MgHg5S3Se3 in P3m1; SevenNet-0 (machine-learned potential); elastic modulus C44: 9.35 GPa
Mg2Zn3O5 in Imm2; PBE+D3(BJ) (remark: doubtful); reciprocal of the direction-averaged inverse hole effective mass: 1.206 m_0
Sb2Te3 in C2/c, at 2 GPa; LDA; calculated bandgap: 0.00 eV; vs observed: Sb2Te3 (layered quintuple-layer structure, R-3m) at ambient pressure: band gap 0.2 eV (scanning tunneling spectroscopy)
high quartz (SiO2), (0001) plane strained biaxially by +3%; PBE; mean atomic volume: 14.3 Å3/atom; vs observed: unstrained SiO2 (P6222): volume 13.23 Å³/atom (diffraction)